Simulation summary

Bi8Te9 in R-3m, biaxially strained by +1% in the (0001) plane / r²SCAN+D3(BJ) / E(ε) − E(0) 1.424 meV per atom / mean in-plane stress (negative in compression) 0.651 GPa
La5AlO9 in R3 / PBEsol / computed band gap 3.87 eV
magnesium indium selenide in Fd-3m / PET-OMat-S (machine-learned potential) / formation energy -0.71 eV/atom
Ta3Hf2C5 in R-3m / SevenNet-l3i5 (machine-learned potential) / stiffness matrix element C44 187.7 GPa
Al3MgB8 in Pmmm, biaxially strained by +3.6% in the (001) plane / PET-MAD-S 1.6 (machine-learned potential) (remark: without LO-TO splitting) / ω_max(Γ) 896 cm^-1
chalcopyrite AgGaSe2 in I-42d / PBE / lattice constant a 6.046 Å / unit-cell parameter c 11.27 Å / calculated density 5.411 g cm⁻³ / mean nearest-neighbor separation 2.513 Å [experiment: a = 5.985, c = 10.9 Å (chalcopyrite, 298 K), density = 5.84 g/cm³ (chalcopyrite, X-ray)]
PtCuAl in P3m1 / PBE / formation energy -0.35 eV/atom
LaBa2SbO6 in R-3, +2% biaxial strain in (0001), no Poisson relaxation / r2SCAN (remark: doubtful) / average electron effective mass 0.52 mₑ
TeMoO6 in P4mm / PBE (remark: doubtful) / unit-cell parameter c 3.888 Å
niobium arsenide in I4_1md / r2SCAN / volume 17.6 A^3/atom [experiment: volume = 17.39 Å³/atom (diffraction)]
BiSbSeTe2, atomically thin sheet / HSEsol (remark: doubtful) / CBM depth below vacuum 4.63 eV
CrAgSeTe in R3m, under 8 GPa / LDA / magnetization M 0.72 μB/atom
CuC5N3H4S in P2_1 / r²SCAN+D3(BJ) / shortest S–neighbor distance in the first coordination shell 1.636 Å / longest S–neighbour distance in the first coordination sphere 1.636 Å
OsBC in P-6m2, using the CoBC cell parameters / RPBE / density of electronic states g(E) within roughly 0.2 eV on either side of the Fermi level 0.734 states/eV per atom / average electron speed at the Fermi level 4.449 10⁵ m/s
TiHfPb2O6 in Amm2 / PBE / computed band gap 2.70 eV
Pt3PdGeSi3 in Pm, +3% biaxial strain in the (010) plane, other dimensions held / r2SCAN / density of electronic states g(E) within roughly 0.2 eV on either side of the Fermi level 0.265 states/eV per atom